DFT results

Al3Ca3Ge2Pd in P-62m by r2SCAN → V/N 20 Å³ per atom
P4Sc3V in P3m1 by r2SCAN → V/N 18 Å³ per atom
SnTe in P63mc by rVV10 → V/N 35 Å³ per atom; vs experiment: SnTe (Fm-3m): volume = 31.45 Å³/atom (diffraction)
ordered GeS0.6Se0.4 in R-3m by PBEsol0 → V/N 20 Å³ per atom
AuBa2Sb in Fm-3m by PET-OMAD-S (machine-learned potential) → V/N 34 Å³ per atom
Ca2Pt3Sb in R-3m by r²SCAN+D3(BJ) → V/N 20 Å³ per atom
Bi2Se3 in R-3c by r2SCAN → V/N 31 Å³ per atom; vs experiment: Bi2Se3 (R-3m): volume = 28.38 Å³/atom (diffraction)
MgO, (110) in-plane biaxial strain of +2.4% by LDA → V/N 9 Å³ per atom; vs experiment: unstrained MgO (Fm-3m): volume = 9.44 Å³/atom (diffraction)
Pd4Ti in I4/m by PBEsol → V/N 15 Å³ per atom
CuPdSc2 in Fm-3m by vdW-DF2 → V/N 19 Å³ per atom
Ge2NbTiZr2 in P-4m2 by LDA → V/N 17 Å³ per atom
N4NbTa2V in Pmm2 by TM → V/N 10 Å³ per atom
Al5As2Ga2Sb5 in R3m, uniaxial [0001] strain of -1.2% by r2SCAN → V/N 27 Å³ per atom
Au2GeTe3 in Cmc21 by HSE06+D3(BJ) (remark: doubtful: the cells may differ in a second way, such as a distortion that only some of them made, so their differences needn't come from the stated change) → V/N 29 Å³ per atom
ClCsHORb in P1, (001) in-plane biaxial strain of +1.5% by MACE-MPA-0 (machine-learned potential) → V/N 29 Å³ per atom
Cd2RaSb2 in P-3m1, pressurized to 2 GPa by HISS+SOC → V/N 32 Å³ per atom
In2Al2AsSb3 in Pmm2 by PET-OMat-S (machine-learned potential) → V/N 31 Å³ per atom
Mg2LiNi in P4/mmm by LDA → V/N 15 Å³ per atom
Cu2GaInTe4 in I-4 by PET-OMat-S (machine-learned potential) → V/N 30 Å³ per atom
BaO2S4Sr5 in Cm by r2SCAN → V/N 25 Å³ per atom
ordered Mg0.4Zn0.6Se in R3m by LDA → V/N 24 Å³ per atom
GeScZr in P4/nmm by r²SCAN+D3(BJ)-ATM → V/N 21 Å³ per atom
CAl4Cl6O in R3m by SevenNet-0+D3(BJ) (machine-learned potential) → V/N 25 Å³ per atom
ordered AlAs0.4P0.6 in R3m, (0001) in-plane biaxial strain of +0.75% by r²SCAN+D4 → V/N 22 Å³ per atom
HgO in P3221, +2.4% uniaxial strain along [0001] by HSE06+D3 → V/N 17 Å³ per atom; vs experiment: unstrained HgO (Imm2): volume = 16.13 Å³/atom (diffraction)
AsIn4PSb2 in P-42m by r2SCAN → V/N 31 Å³ per atom
ordered Ba2Sb0.75As0.25 in Amm2 by GAM → V/N 45 Å³ per atom
MgV2O6 in C2/m by PBEsol → V/N 13 Å³ per atom; vs experiment: volume = 11.28 Å³/atom (diffraction)
ordered InSe2.5S0.5 in P1, uniaxial [001] strain of -1% by rVV10 → V/N 29 Å³ per atom
TaNbW2C2 in Pm by PBEsol → V/N 13 Å³ per atom
Al4CoPtRh2 in R-3m by OFR2 → V/N 13 Å³ per atom
ClH2HgN in Pmma, uniaxial [010] strain of +1% by r²SCAN+D3(BJ) → V/N 15 Å³ per atom